delta-TiH2 (Fm-3m), +2.4% uniaxial strain along [111] / r2SCAN meta-GGA / DOS near E_F (about ±0.2 eV) 0.457 states/eV per atom / mean Fermi speed 2.026 10⁵ m/s / E(ε) − E(0) -1.570 meV/atom / uniaxial stress (tension positive) -0.813 GPa
PbOS (P4/nmm) / PBE+D3(BJ) / V/N 17.4 Å³/atom
hexagonal NbTaN2 (#187) / PET-MAD-S 1.6 (machine-learned potential) / incompressibility 282 GPa
tetragonal NbTaTe8 (#89) / PET-OMat-S (machine-learned potential) / G_Hill 11.65 GPa / polycrystalline Young's modulus (Hill) 30.61 GPa / elastic stiffness constant C11 39.19 GPa / elastic stiffness constant C12 24.81 GPa / elastic stiffness constant C13 9.74 GPa / elastic stiffness constant C33 84.58 GPa
ZrTiS2Se2 (P3m1), -1% biaxial strain in the (0001) plane / optB88-vdW / V/N 22.3 Å³/atom
trigonal Pb4Si3C (#156) / GGA-PBE / V/N 28.0 Å³/atom
tetragonal GaAuTe2 (#129) / GGA-PBE / DOS near E_F (about ±0.2 eV) 0.416 states/eV per atom
orthorhombic CoMnP (#62), (100) in-plane biaxial strain of -1% / GGA-PBEsol / lattice parameter a 5.828 Å / unit cell dimension b 3.378 Å / cell length c 6.526 Å / density 7.488 g cm⁻³ / mean nearest-neighbour distance 2.216 Å / shortest P nearest-neighbour distance 2.141 Å [experimental value: CoMnP (Pnma): a = 5.96, b = 3.49, c = 6.717 Å (diffraction, on the paper's own axes)]
L10 PtZn (P4/mmm), -0.5% biaxial strain in the (001) plane / GGA-PBE / relative change in the (001) interplanar spacing 0.779 %
monoclinic Cd6Se5Te (#8), (010) in-plane biaxial strain of +0.75% / Stillinger-Weber (force field) / V/N 28.9 Å³/atom
Ga2AlBN4 (Cm), at 6 GPa / r2SCAN meta-GGA / electron effective mass m* 0.29 m0
BaTeO3 (P21/m) / GGA-PBEsol (remark: doubtful) / lattice parameter a 4.547 Å [experimental value: a = 4.633, b = 5.943, c = 7.104 Å (X-ray diffraction, on the paper's own axes)]
tetragonal BiGa2Se4 (#126) / r2SCAN meta-GGA / computed minimum vertical band gap 2.414 eV
orthorhombic FeNbO4 (iron(III) niobate) (#22) / HSE06 hybrid DFT / computed E_g 2.77 eV [experimental value: FeNbO4 (alloy, Pbcn): band gap 2.08 eV (photoelectrochemical spectral response)]
orthorhombic BaZnF4 (barium zinc fluoride) (#36) / r2SCAN meta-GGA / static dielectric constant 12.1
rhombohedral AlGaP2 (#160) / SevenNet-0 (machine-learned potential) / V/N 21.3 Å³/atom
orthorhombic La3Si2N3O4 (#71), (001) in-plane biaxial strain of +2.25% / GGA-PBE / V/N 12.3 Å³/atom
rhombohedral double perovskite TaBiBa2O6, +2% biaxial strain parallel to (0001), zero out-of-plane strain / PBE0@PBE / computed minimum vertical band gap 4.481 eV [experimental value: TaBiBa2O6 (R-3): band gap 3.2 eV (film, 40 nm, optical absorption)]
Ga2AlN3 (P3m1), +3% biaxial strain in the (0001) plane, other dimensions held / GGA-PBEsol / reciprocal of the direction-averaged inverse hole effective mass 0.453 m0 / E(ε) − E(0) 28.25 meV/atom / mean in-plane normal stress in the tension-positive convention 12.93 GPa
orthorhombic Bi2Cu3Ag3 (#25) / AM05 / V/N 18.2 Å³/atom
monoclinic BiAg2SbS4 (#12) / GGA-PBEsol / E_f -0.23 eV/atom
tetragonal Mg2RbAsS (#119) / GGA-PBE / electron effective mass m* 0.16 m0
trigonal Zn2SeTe (#156), (10-10) in-plane biaxial strain of -2% / PET-OMAD-S (machine-learned potential) / V/N 24.6 Å³/atom
orthorhombic CrErSb3 (#57) / GGA-PBE / lattice parameter a 12.63 Å / unit cell dimension b 6.191 Å / cell length c 6.059 Å